We ran r2SCAN+rVV10 on Ba2AuP (R-3m) and found that its gap slope with pressure is -18.8 meV/GPa, its calculated gap slope with log volume is 0.56 eV, its calculated least direct gap slope with log volume is 0.18 eV and its hydrostatic bulk modulus is 30.0 GPa.

When rock-salt TlCl (Fm-3m) is calculated with r2SCAN+rVV10, the gap slope with pressure is -159 meV/GPa, the calculated gap slope with log volume is 3.94 eV, the calculated least direct gap slope with log volume is 3.94 eV and the hydrostatic bulk modulus is 24.8 GPa. When TlCl (cubic, Pm-3m) is measured, the bulk modulus is 23.56 GPa.

When GeAs2 (germanium diarsenide) (Pbam) is calculated with r2SCAN+rVV10, the gap slope with pressure is -114 meV/GPa, the calculated gap slope with log volume is 2.51 eV, the calculated least direct gap slope with log volume is 1.77 eV and the hydrostatic bulk modulus is 21.9 GPa.

When Na4SnSe4 (P-421c) is calculated with r2SCAN+rVV10, the gap slope with pressure is 35.2 meV/GPa, the calculated gap slope with log volume is -0.86 eV, the calculated least direct gap slope with log volume is -0.86 eV and the hydrostatic bulk modulus is 24.4 GPa.

When ZnMnCr4S8 (F-43m) is calculated with r2SCAN meta-GGA, the gap slope with pressure is -47.9 meV/GPa, the calculated gap slope with log volume is 4.35 eV, the calculated least direct gap slope with log volume is 4.35 eV, the log moment slope with log volume is 0.43 and the hydrostatic bulk modulus is 90.7 GPa.

We ran r2SCAN+rVV10 on SrAu2GeSe2S2 (C2) and found that its gap slope with pressure is -189 meV/GPa, its calculated gap slope with log volume is 5.87 eV, its calculated least direct gap slope with log volume is 5.85 eV and its hydrostatic bulk modulus is 31.0 GPa.

When CaAgP (P21/m) is calculated with r2SCAN meta-GGA, the gap slope with pressure is 31.6 meV/GPa, the calculated gap slope with log volume is -2.30 eV, the calculated least direct gap slope with log volume is -2.30 eV and the hydrostatic bulk modulus is 73.0 GPa.

We ran r2SCAN+rVV10 on C6H6CuIN2O (P21/c) and found that its gap slope with pressure is -37.7 meV/GPa, its calculated gap slope with log volume is 0.64 eV, its calculated least direct gap slope with log volume is 0.65 eV and its hydrostatic bulk modulus is 17.1 GPa.

When CuCd2GaS4 (Cm) is calculated with r2SCAN meta-GGA, the gap slope with pressure is 59.4 meV/GPa, the calculated gap slope with log volume is -3.77 eV, the calculated least direct gap slope with log volume is -3.77 eV and the hydrostatic bulk modulus is 63.5 GPa.

We ran r2SCAN+rVV10 on Cs4MnAs2S8 (P-1) and found that its gap slope with pressure is -16.6 meV/GPa, its calculated gap slope with log volume is 0.29 eV, its calculated least direct gap slope with log volume is 0.27 eV, its log moment slope with log volume is 0.02 and its hydrostatic bulk modulus is 17.4 GPa.

We ran r2SCAN+rVV10 on C11H12F2O4 (C2) and found that its gap slope with pressure is -164 meV/GPa, its calculated gap slope with log volume is 2.33 eV, its calculated least direct gap slope with log volume is 1.33 eV and its hydrostatic bulk modulus is 14.2 GPa.

When TiCl3 (titanium(III) chloride) (C2/c) is calculated with r2SCAN+U+rVV10, the gap slope with pressure is -85.9 meV/GPa, the calculated gap slope with log volume is 1.46 eV, the calculated least direct gap slope with log volume is 0.79 eV, the log moment slope with log volume is 0.08 and the hydrostatic bulk modulus is 17.0 GPa.

When NbS2F2 (P-1) is calculated with r2SCAN+rVV10, the gap slope with pressure is -21.4 meV/GPa, the calculated gap slope with log volume is 0.62 eV, the calculated least direct gap slope with log volume is 0.74 eV and the hydrostatic bulk modulus is 29.1 GPa.

When CaBi2O4 (Fdd2) is calculated with r2SCAN meta-GGA, the gap slope with pressure is -38.2 meV/GPa, the calculated gap slope with log volume is 3.14 eV, the calculated least direct gap slope with log volume is 2.37 eV and the hydrostatic bulk modulus is 82.3 GPa.

When Sr2VO4 (P21/c) is calculated with r2SCAN+U, the gap slope with pressure is 2.6 meV/GPa, the calculated gap slope with log volume is -0.22 eV, the calculated least direct gap slope with log volume is -0.41 eV, the log moment slope with log volume is 0.14 and the hydrostatic bulk modulus is 86.4 GPa. As measured, Sr2VO4 (I4/mmm) has a bulk modulus of 135 GPa (powder, Vinet fit).

When Yb2Te4O11 (C2/c) is calculated with r2SCAN meta-GGA, the gap slope with pressure is 25.6 meV/GPa, the calculated gap slope with log volume is -1.48 eV, the calculated least direct gap slope with log volume is -1.44 eV, the log moment slope with log volume is 0.03 and the hydrostatic bulk modulus is 57.7 GPa.